Computed values

Sr2P2Se6 (P21/c) by r²SCAN+rVV10 => net magnetic moment μ 0.00 Bohr magnetons per atom
monoclinic Ca2GaSbO6 (P21/c, No. 14) by r2SCAN => net magnetic moment μ 0.00 Bohr magnetons per atom
(100)-oriented Th3P4-type La3Se4 surface by r2SCAN => surface energy 0.63 J/m^2
chalcopyrite BeSiAs2 (I-42d) by r2SCAN => cell volume per atom 18.9 A^3/atom
kotoite-type nickel orthoborate by r²SCAN+U => cell volume per atom 9.1 A^3/atom [experimental value: volume = 9.07 Å³/atom (diffraction)]
CdAl4As4S (R3m), (11-20) surface by r2SCAN => surface energy 0.76 J/m^2
monoclinic Y2Zr2N3 (C2/m, No. 12), Cl interstitial defect (Cl(i)) by r2SCAN (remark: with one N atom pushed out of its site) => volume change on inserting one Cl atom 6.9 Å^3
(100)-oriented orthorhombic FeCoGe4 surface (Cmmm, No. 65) by r2SCAN => surface energy 1.16 J/m^2